formula & space group & system & functional & remark & result & observed \\
\hline
VCsSe2 & C2/c & spins alternating (110) planes & r²SCAN & - & maximum site-projected spin moment 1.186 μB & - \\
NiK2CsF6 & P-1 & - & r²SCAN & - & maximum site-projected spin moment 0.890 μB & - \\
AlCoNO & Pmc21 & - & HSE & not the ground state & maximum site-projected spin moment 2.654 μB & - \\
MnCuKCl6 & P312 & - & GGA-PBEsol & - & maximum site-projected spin moment 3.116 μB & - \\
ZrFe3Cs2F12 & C2/m & - & PBE+U & - & maximum site-projected spin moment 3.780 μB & - \\
MnLa2BaS5 & I4/mcm & spins ferromagnetic & SOGGA & - & maximum site-projected spin moment 3.999 μB & MnLa2BaS5 (I4/mcm): ordered moment 4.21 μB (for Mn, 7 K, powder neutron diffraction) \\
URb2Br6 & Fm-3m & +3% biaxial strain in the (001) plane & r²SCAN & - & maximum site-projected spin moment 2.127 μB; strain energy Es -34.64 meV/atom; average in-plane normal stress (+ tensile, − compressive) 0.346 GPa & - \\
BiMnCsCl6 & P312 & - & HSE & - & maximum site-projected spin moment 4.560 μB & - \\